{"formula": "ScTe5", "sg": "Cmcm", "xc": "r²SCAN+rVV10", "remark": "metallic, and in good metals electrons carry most of the heat", "bulk over shear modulus": 1.98, "longitudinal sound speed [km/s]": 2.65, "transverse sound speed [km/s]": 1.46, "mean sound speed [km/s]": 1.62, "Debye temperature [K]": 150, "minimum lattice thermal conductivity [W/(m K)]": 0.30}
{"formula": "Cr2CaAs2", "sg": "I4/mmm", "xc": "r2SCAN", "remark": "metallic, and in good metals electrons carry most of the heat", "bulk over shear modulus": 2.62, "longitudinal sound speed [km/s]": 4.32, "transverse sound speed [km/s]": 2.17, "mean sound speed [km/s]": 2.44, "Debye temperature [K]": 270, "minimum lattice thermal conductivity [W/(m K)]": 0.67}
{"formula": "Cu2ZnSnS4 (copper zinc tin sulfide)", "sg": "P-42c", "measured": "Cu2ZnSnS4 (I-4): Debye temperature 302 K (single crystal, calorimetric, heat capacity below 7 K)", "xc": "r2SCAN", "bulk over shear modulus": 2.41, "longitudinal sound speed [km/s]": 5.10, "transverse sound speed [km/s]": 2.64, "mean sound speed [km/s]": 2.95, "Debye temperature [K]": 325, "minimum lattice thermal conductivity [W/(m K)]": 0.79}
{"formula": "InRhTb", "sg": "P-62m", "xc": "r2SCAN", "remark": "metallic, and in good metals electrons carry most of the heat", "bulk over shear modulus": 3.33, "longitudinal sound speed [km/s]": 3.90, "transverse sound speed [km/s]": 1.81, "mean sound speed [km/s]": 2.04, "Debye temperature [K]": 219, "minimum lattice thermal conductivity [W/(m K)]": 0.55}
{"formula": "CuNi3La2", "sg": "Fmmm", "xc": "r2SCAN", "remark": "metallic, and in good metals electrons carry most of the heat", "bulk over shear modulus": 4.03, "longitudinal sound speed [km/s]": 3.96, "transverse sound speed [km/s]": 1.71, "mean sound speed [km/s]": 1.93, "Debye temperature [K]": 214, "minimum lattice thermal conductivity [W/(m K)]": 0.57}
{"formula": "Cu3NiY2", "sg": "Pmm2", "xc": "r2SCAN", "remark": "metallic, and in good metals electrons carry most of the heat", "bulk over shear modulus": 4.82, "longitudinal sound speed [km/s]": 4.23, "transverse sound speed [km/s]": 1.70, "mean sound speed [km/s]": 1.93, "Debye temperature [K]": 220, "minimum lattice thermal conductivity [W/(m K)]": 0.62}
{"formula": "chalcopyrite CaGeN2", "xc": "r2SCAN", "bulk over shear modulus": 2.30, "longitudinal sound speed [km/s]": 6.69, "transverse sound speed [km/s]": 3.51, "mean sound speed [km/s]": 3.92, "Debye temperature [K]": 495, "minimum lattice thermal conductivity [W/(m K)]": 1.4}
{"formula": "VNaRb2F6", "sg": "R-3m", "xc": "r²SCAN+U", "bulk over shear modulus": 1.76, "longitudinal sound speed [km/s]": 4.61, "transverse sound speed [km/s]": 2.62, "mean sound speed [km/s]": 2.92, "Debye temperature [K]": 352, "minimum lattice thermal conductivity [W/(m K)]": 0.90}
{"formula": "Co2GeF8", "sg": "P-1", "xc": "r²SCAN+U", "bulk over shear modulus": 2.60, "longitudinal sound speed [km/s]": 5.16, "transverse sound speed [km/s]": 2.60, "mean sound speed [km/s]": 2.92, "Debye temperature [K]": 384, "minimum lattice thermal conductivity [W/(m K)]": 1.1}
{"formula": "SnZn2Sr2Si", "sg": "P-6m2", "xc": "r2SCAN", "remark": "metallic, and in good metals electrons carry most of the heat", "bulk over shear modulus": 1.38, "longitudinal sound speed [km/s]": 4.45, "transverse sound speed [km/s]": 2.70, "mean sound speed [km/s]": 2.99, "Debye temperature [K]": 300, "minimum lattice thermal conductivity [W/(m K)]": 0.62}
{"formula": "GaRhSc2", "sg": "P4/mmm", "xc": "r2SCAN", "remark": "metallic, and in good metals electrons carry most of the heat", "bulk over shear modulus": 2.58, "longitudinal sound speed [km/s]": 5.20, "transverse sound speed [km/s]": 2.63, "mean sound speed [km/s]": 2.95, "Debye temperature [K]": 337, "minimum lattice thermal conductivity [W/(m K)]": 0.86}
{"formula": "VGaSr2O6", "sg": "Fm-3m", "xc": "r2SCAN", "bulk over shear modulus": 1.69, "longitudinal sound speed [km/s]": 7.60, "transverse sound speed [km/s]": 4.37, "mean sound speed [km/s]": 4.85, "Debye temperature [K]": 642, "minimum lattice thermal conductivity [W/(m K)]": 1.8}